Calculated properties

formula & space group & case & functional & remark & result & expt. \\
\hline
Al$_2$W$_5$TiC$_4$ & #156 & - & PBEsol & - & lowest optical-branch frequency at the BZ center (negative for an imaginary mode) 40.77 cm⁻¹ & - \\
rhombohedral perovskite lanthanum aluminate & - & (10-10) biaxial strain, ε = +2.4% & PBEsol & - & lowest optical-branch frequency at the BZ center (negative for an imaginary mode) 63.49 cm⁻¹; average κ$_L$ at 300 K 7.550 W/mK; average lattice thermal conductivity of the isotopically pure crystal at 300 K 7.555 W/mK & unstrained LaAlO3 (R-3c): thermal conductivity = 9 W/(m K) (295 K) \\
trigonal ordered Ba$_{0.5}$Sr$_{0.5}$AgP & P-3m1 & biaxially strained by -2.4% in the (0001) plane & PET-MAD-S 1.6 (machine-learned potential) & - & lowest optical-branch frequency at the BZ center (negative for an imaginary mode) 78.39 cm⁻¹ & - \\
Cu$_2$Pd & #12 & +1.2% [100] uniaxial strain & MACE-MPA-0 (machine-learned potential) & - & lowest optical-branch frequency at the BZ center (negative for an imaginary mode) 100.0 cm⁻¹ & - \\
ZnN$_6$ & #14 & +0.75% [010] uniaxial strain & rVV10 & - & lowest optical-branch frequency at the BZ center (negative for an imaginary mode) 30.41 cm⁻¹ & - \\
BiF3 & Cmcm & - & HSE06+D3 & - & lowest optical-branch frequency at the BZ center (negative for an imaginary mode) 27.97 cm⁻¹ & - \\
SnTiZn$_2$O$_6$ & #146 & - & r2SCAN & - & lowest optical-branch frequency at the BZ center (negative for an imaginary mode) 99.56 cm⁻¹ & - \\
Ca$_4$OS$_3$ & #31 & - & PET-MAD-S 1.6 (machine-learned potential) & - & lowest optical-branch frequency at the BZ center (negative for an imaginary mode) 51.59 cm⁻¹ & - \\
VCu3 & Pm-3m & - & SevenNet-l3i5 (machine-learned potential) & - & lowest optical-branch frequency at the BZ center (negative for an imaginary mode) 145.1 cm⁻¹ & - \\
TiGa$_3$AlO$_8$ & #8 & - & PBEsol & - & lowest optical-branch frequency at the BZ center (negative for an imaginary mode) 71.66 cm⁻¹; mean high-frequency relative permittivity 4.302; long-wavelength index of refraction (isotropic average) 2.074 & - \\
WTi & #227 & constrained to the VW lattice & r2SCAN & - & lowest optical-branch frequency at the BZ center (negative for an imaginary mode) 178.1 cm⁻¹ & - \\
L12 InPt$_3$ & - & (111) biaxial strain, ε = +1.6% & r2SCAN & - & lowest optical-branch frequency at the BZ center (negative for an imaginary mode) 89.29 cm⁻¹ & - \\
brownmillerite Sr2In2O5 & Ima2 & -1.6% uniaxial strain along [100] & r2SCAN & - & lowest optical-branch frequency at the BZ center (negative for an imaginary mode) 86.99 cm⁻¹; mean high-frequency relative permittivity 3.860; long-wavelength index of refraction (isotropic average) 1.965 & - \\
BaPdInSn2 & I4mm & - & HSE06 & - & lowest optical-branch frequency at the BZ center (negative for an imaginary mode) 47.62 cm⁻¹ & - \\
PbHOBr & P63mc & - & HSEsol+SOC & - & lowest optical-branch frequency at the BZ center (negative for an imaginary mode) 28.86 cm⁻¹ & - \\
TeOCl2 & Pca21 & - & HSE06+D3(BJ) & doubtful: it relaxed to a cell whose proportions differ from the given one's by over 8% & lowest optical-branch frequency at the BZ center (negative for an imaginary mode) 13.22 cm⁻¹ & - \\
HfNbFe & Imma & on the lattice of TaNbFe & r2SCAN & - & lowest optical-branch frequency at the BZ center (negative for an imaginary mode) 61.85 cm⁻¹ & - \\
hexagonal La2O3 & P-3m1 & +3% uniaxial strain along [11-20] & r2SCAN & - & lowest optical-branch frequency at the BZ center (negative for an imaginary mode) 101.7 cm⁻¹; mean high-frequency relative permittivity 4.451; long-wavelength index of refraction (isotropic average) 2.110 & unstrained La2O3 (P-3m1): electronic permittivity = 4 (from refractive index squared), refractive index = 2.03 (at 589 nm) \\
CaY2GeO6 & R-3 & - & HSE06 & - & lowest optical-branch frequency at the BZ center (negative for an imaginary mode) 161.4 cm⁻¹ & - \\
A15 IrV$_3$ & - & (111) biaxial strain, ε = +2.4% & r2SCAN & - & lowest optical-branch frequency at the BZ center (negative for an imaginary mode) 131.5 cm⁻¹ & - \\
Bi$_2$Mg$_2$Ba$_2$O & #194 & - & PBEsol & - & lowest optical-branch frequency at the BZ center (negative for an imaginary mode) 34.09 cm⁻¹; average κ$_L$ at 300 K 2.242 W/mK; lattice contribution to the thermal conductivity normal to the c axis at 300 K 2.323 W/mK; phonon thermal conductivity along the c-axis at 300 K 2.080 W/mK; average lattice thermal conductivity of the isotopically pure crystal at 300 K 2.247 W/mK & - \\
MoWVSi$_6$ & #42 & - & PBEsol & - & lowest optical-branch frequency at the BZ center (negative for an imaginary mode) 147.4 cm⁻¹; total EPC strength λ 0.189; mean free path of electrons at 300 K 10.77 nm & - \\
WRh2Al & P4/mmm & - & PET-MAD-S 1.6 (machine-learned potential) & - & lowest optical-branch frequency at the BZ center (negative for an imaginary mode) 124.0 cm⁻¹ & - \\
Au3VTe4 & P-43m & - & r2SCAN & - & lowest optical-branch frequency at the BZ center (negative for an imaginary mode) 33.31 cm⁻¹; average κ$_L$ at 300 K 2.044 W/mK; average lattice thermal conductivity of the isotopically pure crystal at 300 K 2.051 W/mK & - \\